GGA-PBEsol run on InLiO (#123) finished: lattice parameter a = 2.981 angstrom, length of lattice vector c = 4.459 angstrom
GGA-PBE run on L12 Fe3Pt (Pm-3m) finished: lattice parameter a = 3.732 angstrom; vs measured: a = 3.73 Å (L1_2, ordered, below 850 C)
GGA-PBE run on RbLaO2 (#166), N-for-O substitution, on 1 of 14 sublattice sites finished: lattice parameter a = 3.768 angstrom, length of lattice vector c = 19.82 angstrom, average distance from the dopant site to its 3 nearest neighbors = 2.589 angstrom, volumetric strain based on volume per atom = 0.722 %
GGA-PBEsol run on CuBiOTe (#129) finished: lattice parameter a = 4.001 angstrom, length of lattice vector c = 9.516 angstrom; vs measured: a = 4.04, c = 9.52 Å (powder)
GGA-PBEsol run on Li16TaNbP8O (#146) finished: lattice parameter a = 7.012 angstrom, length of lattice vector c = 29.84 angstrom
PBE+D3(BJ) run on PbZnSSe (#156), Bi-for-Pb substitution (4-fold site), on 1 of 8 sublattice sites finished: lattice parameter a = 3.924 angstrom, length of lattice vector c = 15.17 angstrom, average distance from the dopant site to its 4 nearest neighbors = 2.790 angstrom, volumetric strain based on volume per atom = 0.163 %
GGA-PBEsol run on Ge3N4 (#220), B-for-Ge substitution, on 1 of 12 sublattice sites finished: lattice parameter a = 6.722 angstrom, average distance from the dopant site to its 4 nearest neighbors = 1.597 angstrom, volumetric strain based on volume per atom = -3.715 %
GGA-PBEsol run on Sr, (311) film, about 8 Å thick finished: lattice parameter a = 6.614 angstrom, b lattice parameter = 21.94 angstrom, average nearest-neighbor distance = 3.960 angstrom, height difference Δz between the highest and lowest atoms = 7.075 angstrom
GGA-PBE run on Zr2Ge2PCl (#99) finished: lattice parameter a = 3.695 angstrom, length of lattice vector c = 8.105 angstrom
GGA-PBEsol run on Ta3Pb (Pm-3n), Nb substituting for Ta, 4.17% Nb finished: lattice parameter a = 5.309 angstrom, average distance from the dopant site to its 14 nearest neighbors = 3.088 angstrom, volumetric strain based on volume per atom = -0.021 %
DFT-LDA run on PdAs2 (C2/c) finished: lattice parameter a = 6.929 angstrom, b lattice parameter = 6.155 angstrom, length of lattice vector c = 6.153 angstrom, mass per unit volume = 7.554 g/cm3, average nearest-neighbor distance = 2.406 angstrom, conventional-cell β = 120.8 degrees; vs measured: PdAs2 (pyrite, Pa-3): density 7.94 g/cm³ (298 K)
GGA-PBE run on CaFe2PAs (#107) finished: lattice parameter a = 3.898 angstrom, length of lattice vector c = 10.23 angstrom
GGA-PBEsol run on ordered Ga0.5Al0.5P (#31) finished: lattice parameter a = 3.847 angstrom, b lattice parameter = 6.663 angstrom, length of lattice vector c = 6.330 angstrom, mass per unit volume = 3.248 g/cm3, average nearest-neighbor distance = 2.358 angstrom, min. internuclear distance = 2.357 angstrom
GGA-PBE run on NaCuO2 (C2/m) finished: lattice parameter a = 6.665 angstrom, b lattice parameter = 2.771 angstrom, length of lattice vector c = 6.121 angstrom, mass per unit volume = 4.032 g/cm3, average nearest-neighbor distance = 1.992 angstrom, average distance from Na to its 6 nearest neighbors = 2.419 angstrom; vs measured: a = 6.351, b = 2.747, c = 6.103 Å (powder, time-of-flight neutron diffraction, on the paper's own axes)
PBE+D3(BJ) run on demicheleite-(Br) (BiSBr) (Pnma) finished: lattice parameter a = 8.154 angstrom, b lattice parameter = 4.054 angstrom, length of lattice vector c = 9.730 angstrom; vs measured: a = 8.02, b = 4.01, c = 9.7 Å (diffraction, on the paper's own axes)
GGA-PBE run on rock-salt NaBr (#225), Cl-for-Br substitution, on 1 of 16 sublattice sites finished: lattice parameter a = 6.011 angstrom, average distance from the dopant site to its 6 nearest neighbors = 2.926 angstrom, volumetric strain based on volume per atom = -0.990 %
r²SCAN run on La2Al2I (#194), S-for-I substitution, dopant: S, 25% finished: lattice parameter a = 4.373 angstrom, length of lattice vector c = 17.48 angstrom, average distance from the dopant site to its 6 nearest neighbors = 3.130 angstrom, volumetric strain based on volume per atom = -2.877 %
DFT-LDA run on cubic SrTiO3 (#221), Ni-for-Ti substitution, on 1 of 8 sublattice sites finished: lattice parameter a = 3.840 angstrom, average distance from the dopant site to its 6 nearest neighbors = 1.874 angstrom, volumetric strain based on volume per atom = -1.655 %
DFT-LDA run on rock-salt AgCl, Cu-for-Ag substitution, on 1 of 16 sublattice sites finished: lattice parameter a = 5.342 angstrom, average distance from the dopant site to its 6 nearest neighbors = 2.575 angstrom, volumetric strain based on volume per atom = -0.654 %
GGA-PBEsol run on Co, thin (0001)-oriented layer, thickness t ≈ 8 Å finished: lattice parameter a = 2.464 angstrom, average nearest-neighbor distance = 2.382 angstrom, height difference Δz between the highest and lowest atoms = 5.855 angstrom
GGA-PBE run on D03-ordered Fe3Co finished: lattice parameter a = 5.708 angstrom, mass per unit volume = 8.088 g/cm3, average nearest-neighbor distance = 2.472 angstrom, min. internuclear distance = 2.472 angstrom
GGA-PBEsol run on Cd2HgS3 (#156) finished: lattice parameter a = 4.132 angstrom, length of lattice vector c = 20.22 angstrom, mass per unit volume = 5.794 g/cm3, average nearest-neighbor distance = 2.527 angstrom, average distance from S to its 4 nearest neighbors = 2.529 angstrom
GGA-PBEsol run on Nb2CN (#187), Sb-for-Nb substitution, dopant: Sb, 5.56% finished: lattice parameter a = 2.994 angstrom, length of lattice vector c = 5.724 angstrom, average distance from the dopant site to its 6 nearest neighbors = 2.419 angstrom, volumetric strain based on volume per atom = 1.597 %
GGA-PBEsol run on K3Au3Sb2 (R-3m) finished: lattice parameter a = 6.160 angstrom, length of lattice vector c = 21.63 angstrom; vs measured: a = 6.198, c = 21.52 Å (diffraction)
GGA-PBE run on Zn3Sb2P4 (P-43m) finished: lattice parameter a = 6.019 angstrom, mass per unit volume = 4.292 g/cm3, average nearest-neighbor distance = 2.583 angstrom, average distance from Zn to its 4 nearest neighbors = 2.593 angstrom
GGA-PBE run on Si3CGe2 (Cm) finished: lattice parameter a = 15.84 angstrom, b lattice parameter = 3.640 angstrom, length of lattice vector c = 7.384 angstrom
PBE+D3(BJ) run on 3R-WS2 (#160), Sb-for-S substitution (site 1 of 2), dopant: Sb, 12.5% finished: lattice parameter a = 3.191 angstrom, average distance from the dopant site to its 3 nearest neighbors = 2.749 angstrom, volumetric strain based on volume per atom = 2.658 %
GGA-PBEsol run on AlN (#160), ε_biaxial = +2.25%, strain plane (111) finished: lattice parameter a = 3.165 angstrom, length of lattice vector c = 7.521 angstrom
rev-vdW-DF2 run on ordered Sn0.5Ge0.5S (#31) finished: lattice parameter a = 3.852 angstrom, b lattice parameter = 10.93 angstrom, length of lattice vector c = 4.321 angstrom
GGA-PBEsol run on MgZnO2 (Amm2), Ga substituting for Zn (site 3 of 3), 1 in 6 finished: lattice parameter a = 4.276 angstrom, b lattice parameter = 4.271 angstrom, length of lattice vector c = 12.82 angstrom, average distance from the dopant site to its 6 nearest neighbors = 2.073 angstrom, volumetric strain based on volume per atom = 2.059 %
GGA-PBEsol run on Mg3Sb2 (P-3m1), under -1.5% of biaxial strain in the (0001) plane finished: lattice parameter a = 4.484 angstrom, length of lattice vector c = 7.228 angstrom; vs measured: unstrained Mg3Sb2 (La2O3 type (D5_2), P-3m1): a = 4.57, c = 7.23 Å
GGA-PBE run on GdYSb2 (#166) finished: lattice parameter a = 4.412 angstrom, length of lattice vector c = 21.61 angstrom, mass per unit volume = 6.697 g/cm3, average nearest-neighbor distance = 3.115 angstrom, min. internuclear distance = 3.110 angstrom